formula & symmetry & case & functional & remark & result & experimental value \\
\hline
ordered Mg₀.₆Zn₀.₄O & R3̄m & external pressure of 4 GPa & PBE+U & - & hole mass (harmonic mean over directions) 1.321 m_e & - \\
MgSiO₃ & Cm & - & HSE06@PBE & - & computed band gap 3.6 eV & MgSiO3 (enstatite, Pbca): band gap 8.8 eV (300 K, normal-incidence specular reflectance) \\
SrLi₂SiO₄ & P3₁21 & shear strain of +1.12% between the [112̄0] and [11̄00] directions & DFT (PBEsol) & - & mean electron effective mass 0.60 electron masses & - \\
B3 ZnO & - & -0.5% biaxial strain parallel to (111) & GW (G₀W₀@PBE) & - & computed smallest direct gap 1.696 eV & unstrained ZnO (zinc blende, F-43m): band gap 3.27 eV \\
HfSSe & P3m1 & - & r2SCAN+rVV10 & - & volume 24 Å³ per atom & - \\
Al₄Ni₃ & C2/m & - & vdW-DF-cx & - & density of states within about 0.2 eV of the Fermi level 0.494 states/eV per atom & - \\
AlIn₂PSb₂ & Imm2 & - & PET-OMAD-S (machine-learned potential) & - & bulk modulus 51 GPa & - \\
AlGa₂N₃ & Cm & - & DFT (PBEsol) & - & mean electron effective mass 0.22 electron masses & - \\
AlMgSe₂I & P2/m & shear strain of +1.8% between the [001] and [010] directions & PBE0@PBE & doubtful: the k-points may have missed a band edge, or a crossing of bands & computed band gap 2.6 eV & - \\
Ca₄PBiO & I4mm & - & DFT (PBE) & - & volume 25 Å³ per atom & - \\
L11 CoPt & R-3m & spins ferromagnetic & RPBE & - & computed band gap 0.0 eV & CoPt (phase not stated): band gap 0 eV (metallic, no gap) \\
Cd3In & Pm-3m & - & DFT-LDA & - & elastic constant C44 0.53 GPa; Poisson's ratio (Hill average) 0.458; longitudinal speed of sound in a polycrystal 2.816 km/s; transverse speed of sound in a polycrystal 0.787 km/s; elastic Debye temperature 96.68 K & - \\
ordered Ni₂Ge₀.₅Sn₀.₅ & P6̄m2 & - & r2SCAN meta-GGA & - & density of states within about 0.2 eV of the Fermi level 0.602 states/eV per atom & - \\
Mg3Zn5O8 & P3m1 & +1% biaxial strain in the (11-20) plane & PBE+D3(BJ) & - & mean electron effective mass 0.26 electron masses & - \\
SbBiSe2Te & R3m & - & PET-OMAD-S+D3(BJ) (machine-learned potential) & - & shear modulus (Hill average) 29.94 GPa; Young's modulus (Hill average) 75.83 GPa; elastic constant C11 91.46 GPa; elastic constant C12 31.97 GPa; elastic constant C13 39.99 GPa; elastic constant C33 80.52 GPa & - \\
Sc2H3P3O9 & P63/m & -1.5% biaxial strain in the (0001) plane & HSE06 hybrid DFT & - & computed band gap 6.7 eV & - \\
MoNbCo6 & P-6m2 & - & WC & - & density of states within about 0.2 eV of the Fermi level 0.950 states/eV per atom & - \\
Sb2SeTe2 & - & sheet & DFT (PBEsol) & - & lattice constant a 4.145 Å; mean distance to the nearest neighbour 2.930 Å; height between the outermost atoms 7.215 Å & - \\
ordered In₀.₂₅Ga₀.₇₅Te₀.₂₅Se₀.₇₅ & P3m1 & - & PET-OMat-S+D3(BJ) (machine-learned potential) & - & shear modulus (Hill average) 15.10 GPa; Young's modulus (Hill average) 38.45 GPa; elastic constant C11 69.26 GPa; elastic constant C12 21.47 GPa; elastic constant C13 12.88 GPa; elastic constant C33 36.64 GPa & - \\
Cu3Au-type InPt₃ & - & - & DFT (PBEsol) & - & elastic constant C44 97.28 GPa; Poisson's ratio (Hill average) 0.350; longitudinal speed of sound in a polycrystal 4.255 km/s; transverse speed of sound in a polycrystal 2.045 km/s; elastic Debye temperature 272.1 K & Debye temperature 272 K (Cu3Au type, calorimetric, extrapolated to 0 K) \\
zinc-blende MgS & - & - & DFT (PBE) & - & Poisson's ratio (Hill average) 0.342; longitudinal speed of sound in a polycrystal 6.363 km/s; transverse speed of sound in a polycrystal 3.120 km/s; elastic Debye temperature 366.5 K & - \\
Ba₂CsAsBr₂ & P6̄m2 & - & DFT (PBEsol) & - & computed smallest direct gap 1.058 eV & - \\
Ni₁₂Lu₂P₇ & P6̄ & +3% biaxial strain parallel to (0001) & DFT (PBEsol) & - & volume 12 Å³ per atom & - \\
ordered Mg₀.₅Cd₀.₂₅Hg₀.₂₅Te & Cm & -1.5% biaxial strain parallel to (001) & RPBE & - & volume 37 Å³ per atom & - \\
ordered LiGaSi₀.₅Ge₁.₅O₆ & P1 & - & MACE-MPA-0 (machine-learned potential) & - & volume 11 Å³ per atom & - \\
rock-salt NaI & - & -4.5% [111] uniaxial strain & DFT (PBE) & - & mean electron effective mass 0.27 electron masses & - \\
VSr₂AlO₆ & P4/mmm & - & DFT (PBEsol) & - & volume 11 Å³ per atom & - \\
FeRuBi₂O₆ & R3 & - & r2SCAN meta-GGA & - & volume 13 Å³ per atom & - \\
CrSb2 & Pnn2 & - & DFT (PBEsol) & - & lattice constant a 5.946 Å; lattice constant b 6.801 Å; lattice constant c 3.252 Å; density 7.463 g/cm³; mean distance to the nearest neighbour 2.652 Å; shortest distance from Cr to its first shell of neighbours 2.652 Å & CrSb2 (loellingite, Pnnm): density 7.24 g/cm³ \\
antifluorite K₂O & - & -1.6% [111] uniaxial strain & PET-OMAD-S (machine-learned potential) & - & energy relative to the unstrained cell 0.385 meV/atom; uniaxial stress, positive in tension -0.356 GPa & - \\
ScSi₂TaO₈ & I4̄m2 & -2% [001] uniaxial strain & optB86b-vdW & - & mean electron effective mass 1.91 electron masses & - \\
L10 MnIr & P4/mmm & - & DFT (PBE) & - & volume 13 Å³ per atom & volume 13.53 Å³/atom (diffraction) \\